monoclinic ZnAu<sub>2</sub>Sn (space group Pm, no. 6); r²SCAN; density: 12.25 g/cm³; mean distance to the nearest neighbour: 2.696 Å; lattice constant a: 3.680 Å; lattice constant b: 3.983 Å; lattice constant c: 5.401 Å; β of the conventional cell: 98.24 °
rhombohedral BaAlCu<sub>2</sub> (space group R3m, no. 160); HSE; volume: 24.0 Å³/atom
orthorhombic HfSnGe<sub>2</sub>O<sub>8</sub> (space group Imm2, no. 44); GGA-PBEsol; static dielectric constant: 27.1
Al2PAs (space group P3m1), -1.5% uniaxial strain along [0001]; mBJ; theoretical band gap: 2.35 eV
trigonal CuNi<sub>2</sub>InSb (space group P3m1, no. 156); DFT-LDA; density of states within about 0.2 eV of the Fermi level: 0.346 states/eV per atom
MgCaTe2 (space group P4/mmm); DFT-LDA; shear modulus (Hill average): 29.23 GPa; Young's modulus (Hill average): 72.78 GPa; elastic constant C11: 85.95 GPa; elastic constant C12: 38.37 GPa; elastic constant C13: 18.64 GPa; elastic constant C33: 104.8 GPa
trigonal Bi<sub>4</sub>As<sub>2</sub>Se<sub>3</sub> (space group P-3m1, no. 164), uniaxial strain ∥ [1-100]: -2%; r²SCAN; theoretical smallest direct gap: 0.671 eV
monoclinic AlBN<sub>2</sub> (space group Pm, no. 6), +2% axial strain along [100] at fixed cross-section; r2SCAN+rVV10; energy relative to the unstrained cell: 2.980 meV/atom; uniaxial stress, positive in tension: 4.957 GPa
rhombohedral ordered Hg<sub>0.25</sub>Zn<sub>0.75</sub>Se<sub>0.25</sub>Te<sub>0.75</sub> (space group R3m, no. 160), external pressure of 2 GPa; HSE; theoretical band gap: 0.77 eV
tetragonal BeCdO<sub>2</sub> (space group I-42d, no. 122), uniaxial strain ∥ [100]: +2%; MACE-MPA-0 (machine-learned potential); volume: 10.8 Å³/atom
GaSiCN (space group P3m1), on the lattice of AlSiCN; sX-LDA; theoretical smallest direct gap: 4.048 eV
tetragonal Cs<sub>2</sub>GeF<sub>2</sub>Cl<sub>4</sub> (space group I4/mmm, no. 139), +2% (001) biaxial strain; DD-PBE0; theoretical smallest direct gap: 6.946 eV
rhombohedral BaAuZnIn (space group R3m, no. 160); MS-B86bl (remark: doubtful: it includes the strain energy of another functional's geometry); formation energy: -0.46 eV/atom
InGa4P3As2 (space group I-4m2); HSE (remark: without LO-TO splitting); highest zone-center phonon: 372 cm-1
hexagonal Y<sub>3</sub>AuAl<sub>3</sub>Si<sub>2</sub> (space group P-62m, no. 189); HSE; lowest optical phonon at the zone centre (negative if imaginary): 82.00 cm⁻¹
tetragonal AuTaF<sub>6</sub> (space group P4<sub>2</sub>/mcm, no. 132); GGA-PBEsol; mean electronic relative permittivity: 3.023; long-wavelength refractive index (mean over directions): 1.739; birefringence (extraordinary less ordinary index): -0.009; lowest optical phonon at the zone centre (negative if imaginary): -27.19 cm⁻¹
trigonal InAl<sub>2</sub>NAs<sub>2</sub> (space group P3m1, no. 156), -1% (0001) biaxial strain; PET-OMat-S (machine-learned potential); energy relative to the unstrained cell: 2.226 meV/atom; mean in-plane stress, positive in tension: -1.725 GPa
tetragonal SrRhFeB<sub>2</sub> (space group I-4m2, no. 119); r²SCAN (remark: doubtful: a missing or small moment may come from starting with too little spin, or none; without LO-TO splitting); highest zone-center phonon: 661 cm-1
orthorhombic Ag<sub>2</sub>Al (space group Cmcm, no. 63); PBEsol+D3(BJ); density of states within about 0.4 eV of the Fermi level: 0.267 states/eV per atom
hexagonal TiTaInC (space group P6<sub>3</sub>mc, no. 186); TM; volume: 15.0 Å³/atom
tetragonal TaNb<sub>2</sub>Rh<sub>3</sub> (space group P4/mmm, no. 123); GGA-PBEsol (remark: without LO-TO splitting); highest zone-center phonon: 220 cm-1
trigonal HfSn<sub>2</sub>O<sub>6</sub> (space group P-31m, no. 162); GGA-PBEsol; lowest optical phonon at the zone centre (negative if imaginary): 98.09 cm⁻¹; mean electronic relative permittivity: 4.673; long-wavelength refractive index (mean over directions): 2.162
monoclinic Ba<sub>2</sub>LaTaO<sub>6</sub> (space group C2/m, no. 12), external pressure of 10 GPa; HSE; lowest optical phonon at the zone centre (negative if imaginary): 75.65 cm⁻¹
monoclinic ordered Au<sub>2</sub>ZrSe<sub>1.5</sub>S<sub>1.5</sub> (space group Cm, no. 8); vdW-DF2; volume: 27.7 Å³/atom
orthorhombic Mg<sub>2</sub>VO<sub>3</sub> (space group Immm, no. 71); MGGAC (remark: doubtful); hole mass (harmonic mean over directions): 3.524 m_e
tetragonal In<sub>2</sub>Ga<sub>2</sub>BAs<sub>5</sub> (space group I-4m2, no. 119), uniaxial strain ∥ [110]: +4.5%; GGA-PBEsol (remark: without LO-TO splitting); highest zone-center phonon: 496 cm-1
cubic GaNbO<sub>4</sub> (space group F-43m, no. 216); GGA-PBEsol; formation energy: -2.30 eV/atom
trigonal CuAsS (space group P-3m1, no. 164), -2.4% (10-10) biaxial strain; MACE-MPA-0 (machine-learned potential); energy relative to the unstrained cell: 7.911 meV/atom; mean in-plane stress, positive in tension: -2.649 GPa
monoclinic MnPt<sub>2</sub>Ni<sub>2</sub> (space group C2/m, no. 12); SevenNet-0 (machine-learned potential) (remark: not the ground state; without LO-TO splitting); highest zone-center phonon: 226 cm-1
tetragonal V<sub>2</sub>Co<sub>3</sub>Al (space group P4/mmm, no. 123); HISS; theoretical band gap: 0.00 eV
MgFeF6 (space group R-3), +2.4% biaxial strain in the (0001) plane; r²SCAN (remark: doubtful: two programs disagree under PBEsol); volume: 12.5 Å³/atom
hexagonal BiSeI (space group P6<sub>3</sub>mc, no. 186); r2SCAN+D4; volume: 35.2 Å³/atom [experiment: BiSeI (Pnma): volume 32.34 Å³/atom (293 K, diffraction)]